Calculated properties

crystal & symmetry & case & method & remark & result & measured \\
\hline
hafnium zirconium nitride (HfZr2N4) & No. 63 & (001) surface & r2SCAN & - & IP 5.55 eV & - \\
calcium magnesium telluride (Ca3MgTe4) & No. 221 & - & r²SCAN+rVV10 & - & net magnetic moment μ 0.00 μ_B/atom & - \\
potassium praseodymium palladium oxide (KPrPdO3) & No. 12 & - & r2SCAN & - & heat of formation -2.14 eV atom⁻¹ & - \\
AgAuGa2Se2Te2 & No. 5 & - & HSE06 & - & theoretical E_g 0.84 eV & - \\
vysotskite (palladium sulfide) & No. 84 & neutral Va(S) & r2SCAN & - & net magnetic moment of the vacancy supercell relative to the pristine supercell 0.00 μB & - \\
cobalt triphosphide skutterudite (100) & - & - & PET-MAD & - & ΔE_ads of undissociated CH4 (relaxed and computed with an ML potential) -0.10 eV & - \\
bismuth gallium niobium oxide (BiGa7Nb8O32) & No. 1 & NM calculation & r²SCANh & - & average volume per atom 12.7 A^3/atom & - \\
Ca4GdO(BO3)3 & Cm & ion: H, by: interstitial, directions: 1 & a learned potential (on structures that it relaxed and DFT didn't) & here with no correction for the supercell's size & MLIP migration barrier of interstitial H along the lowest-energy path 0.804 eV & - \\
CoAsS & Pmn21 & - & r²SCAN+rVV10 & - & average volume per atom 14.6 A^3/atom & CoAsS (Pca21): volume 14.51 Å³/atom (diffraction) \\
B2 IrY & - & - & r2SCAN & the magnetic order is undecided & net magnetic moment μ 0.00 μ_B/atom & - \\
Rb3KO2 & C2/m & - & r2SCAN & - & heat of formation -1.09 eV atom⁻¹ & - \\
perovskite dysprosium orthogallate (100) & - & - & r²SCAN+rVV10 & about 0.7 eV less on a face of like energy; 4f levels left out & CBM depth below vacuum (semi-local functional) 2.37 eV; ionisation potential from a semi-local functional 7.15 eV & - \\
dizirconium silicide (101) & No. 140 & - & r²SCAN+rVV10 & - & surface energy 2.32 J/m2 & - \\
Na4O12Si3Sn2 & No. 167 & - & r2SCAN & - & theoretical E_g^dir 4.11 eV & - \\
ScTi2Co3 intermetallic & No. 123 & - & r²SCAN+rVV10 & - & shear modulus 88 GPa; Young's modulus 219 GPa & - \\
rock-salt lead sulfide & - & - & HSE06+D3 & - & net magnetic moment μ 0.00 μ_B/atom & - \\
copper vanadium oxide (Cu2V6O15) & No. 2 & - & r2SCAN & - & heat of formation -2.29 eV atom⁻¹ & - \\
defect chalcopyrite CdGa2Se4 & I-4 & (102) surface & r²SCAN+rVV10 & - & surface energy 0.63 J/m2 & - \\
Hf3Sn intermetallic & No. 139 & - & r2SCAN & - & heat of formation -0.27 eV atom⁻¹ & - \\
Ag8Hg3Sn4WSe16 & P1 & - & r²SCAN+rVV10 & - & average volume per atom 27.2 A^3/atom & - \\
manganese germanide (Mn3Ge5) & No. 118 & - & r2SCAN & - & net magnetic moment μ 0.00 μ_B/atom & - \\
V2Ru3Be & P4/mmm & - & r2SCAN & - & heat of formation -0.43 eV atom⁻¹ & - \\
MgAuZn & Cmcm & - & r²SCAN+rVV10 & - & shear modulus 34 GPa; Young's modulus 91 GPa & - \\
calcium platinum oxide (Ca2Pt3O8) & No. 166 & - & HSE06 & - & theoretical E_g^dir 3.07 eV & - \\
thallium copper tin telluride (Tl2Cu2SnTe4) & No. 72 & - & HSE06 & - & theoretical E_g 0.00 eV & - \\
Ti12Ga3Ge & P-6m2 & - & r2SCAN & - & heat of formation -0.37 eV atom⁻¹ & - \\
scandium tin carbide (Sc4Sn2C) & No. 139 & - & r2SCAN & - & average volume per atom 21.2 A^3/atom & - \\
AlI3Cl6 & C2/c & - & r²SCAN+rVV10 & - & net magnetic moment μ 0.00 μ_B/atom & - \\
langasite-type CNGS & - & - & HSE06 & - & high-frequency dielectric constant ε_∞ 3.19; lowest zone-centre optical mode frequency 52 cm^-1; highest phonon frequency at Γ with the non-analytical term correction 1049 cm^-1 & - \\
TiNb2C2 & R-3m & - & r2SCAN & - & heat of formation -0.77 eV atom⁻¹ & - \\
potassium gadolinium copper sulfide (KGd2CuS4) & No. 63 & - & HSE06 & - & theoretical E_g^dir 2.05 eV & - \\
Mn3GaC & Pm-3m & - & r2SCAN & - & D_calc 6.50 g/cm³; signed distance to the hull of all other phases (positive above) -5 meV per atom; atomisation energy per atom 4.19 eV atom⁻¹; total DOS at the Fermi energy 0.46 per eV per atom & - \\